DFT results

We ran DFT-PBEsol on a Ga atom occupying a Sn lattice site (Ga<sub>Sn</sub>) in tin carbide (I-4m2) ((001)-oriented, in-plane biaxial strain of -1.5%, 1 of 16 sites doped) (remark: doubtful) and found that its mean dopant-site bond length (CN = 4) is 2.059 Å.
We ran DFT-PBEsol on Mg<sub>3</sub>SeO<sub>6</sub> (R-3) and found that its VRH shear modulus G is 82.98 GPa, its polycrystalline Young's modulus (Hill) is 208.1 GPa, its elastic stiffness coefficient c<sub>11</sub> is 261.9 GPa, its elastic stiffness coefficient c<sub>12</sub> is 82.44 GPa, its elastic stiffness coefficient c<sub>13</sub> is 87.55 GPa and its elastic stiffness coefficient c<sub>33</sub> is 231.8 GPa.
We ran HSE06@PBE on NaCl-type barium oxide (001) (5.5 Å thick layer) and found that its calculated min. direct gap is 3.326 eV. Experiment gives bulk BaO (NaCl type, Fm-3m) a smallest direct gap of 3.98 eV (single crystal, 2 K, direct gap at X point).
When TiNbN<sub>2</sub> (001) (I4<sub>1</sub>/amd) (8.6 Å thick layer) is calculated with DFT-PBEsol, the surface formation energy is 1.47 J m-2.
When a P atom occupying an O lattice site (P<sub>O</sub>) (site 2 of 4) in LaYNb<sub>2</sub>O<sub>8</sub> (C2) (doped with 12.5% phosphorus) is calculated with RPBE, the total magnetic moment per cell is 1 μ_B and the highest spin moment of any atom is 0.350 μ_B.
When the (11-20) surface of Mg5S3Se2 (R3m) (8.2 Å film) is calculated with rSCAN, the ionization potential is 6.65 eV.
When K3ClI2 (C2/m) (under +2.4% of biaxial strain in the (11-20) plane (on the ordered crystal's own axes)) is calculated with DFT-PBEsol, the unit-cell edge length a is 8.429 Å, the cell length b is 4.661 Å and the lattice constant c is 12.07 Å.
We ran DFT-PBE on CaPd<sub>2</sub>As<sub>2</sub> (100) (I4/mmm) (6.5 Å thick layer) and found that its surface formation energy is 0.76 J m-2.
When a slab model of the (001) surface of scandium nitride (roughly 9 angstroms thick) is calculated with DFT-PBE, the ionization potential is 3.52 eV.
We ran DFT-r2SCAN on a neutral Ba vacancy (site 1 of 3) in Ba3CdF8 (Pm) (24-atom cell) and found that its total magnetic moment per cell is 2 μ_B and its highest spin moment of any atom is 0.449 μ_B.
When a neutral N monovacancy (V<sub>N</sub>) in willemite-II silicon nitride (N-rich environment, 28 atoms per supercell) is calculated with DFT (LDA) (remark: doubtful: it includes the strain energy of another functional's geometry), the formation enthalpy is 6.05 eV.
When the (100) surface of Ta2AsP (Imm2) (5.0 Å film) is calculated with DFT (LDA), the electron work function is 4.93 eV.
We ran DFT-PBE on Li substituting for Ga in Ga2Al3 (C2/m) (1 in 12) and found that its substitutional energy is -0.54 eV.
We ran DFT-PBE on a B atom occupying a Si lattice site (B<sub>Si</sub>) in GeSi<sub>2</sub>O<sub>6</sub> (C2) (doped with 12.5% boron) and found that its total magnetic moment per cell is 1 μ_B and its highest spin moment of any atom is 0.257 μ_B.
We ran r2SCAN+D3(BJ)-ATM on hafnium silicate (Cmmm) and found that its volume is 10.1 A^3/atom. When HfSiO4 (I41/amd) is measured, the volume is 10.73 Å³/atom (diffraction).
When a freestanding sheet of MoSSe (Cm) (2 ML) is calculated with rev-vdW-DF2, the hole effective mass m<sub>h</sub>* harmonically averaged over directions is 1.436 m_0.
When Hf3TiC4 (Cmmm) is calculated with PW91 (remark: doubtful: it includes the strain energy of another functional's geometry), the formation enthalpy is -0.97 eV/atom.
When pyrite-type platinum diantimonide (001) (Pa-3) (9.8 Å thick layer) is calculated with DFT-r2SCAN, the DOS within ~0.2 eV of E<sub>F</sub> is 0.301 states/eV per atom.
We ran HSE06@PBE on ordered ZnS<sub>0.5</sub>Se<sub>0.5</sub> (P3m1) and found that its calculated bandgap energy is 2.41 eV.
We ran DFT-PBE on Ge2Sc3SbSe4Te4 (C222) (remark: doubtful: the gap is so narrow that the bands may be inverted) and found that its hole effective mass m<sub>h</sub>* harmonically averaged over directions is 0.424 m_0.
When a Sb atom occupying a Ti lattice site (Sb<sub>Ti</sub>) in TaTiCN (P4/mmm) (1 out of 8) is calculated with DFT-PBEsol (remark: doubtful: it includes the strain energy of another functional's geometry), the substitutional energy is 7.57 eV.
When SrAu5 (P6/mmm) is calculated with DFT-PBE, the DOS within ~0.4 eV of E<sub>F</sub> is 0.345 states/eV per atom.
When As substituting for S (site 1 of 2) in 4H-SnS2 (P63mc) (6.25% As) is calculated with PBE+D3(BJ), the unit-cell edge length a is 3.659 Å, the lattice constant c is 11.70 Å, the mean dopant-site bond length (CN = 3) is 2.734 Å and the atomic volume change ΔΩ/Ω<sub>0</sub> is 0.498 %.
When a Ta atom occupying a Mo lattice site (Ta<sub>Mo</sub>) in MoSiC<sub>2</sub> (R3m) (doped with 25% tantalum) is calculated with optB88-vdW, the DOS within ~0.4 eV of E<sub>F</sub> is 0.422 states/eV per atom.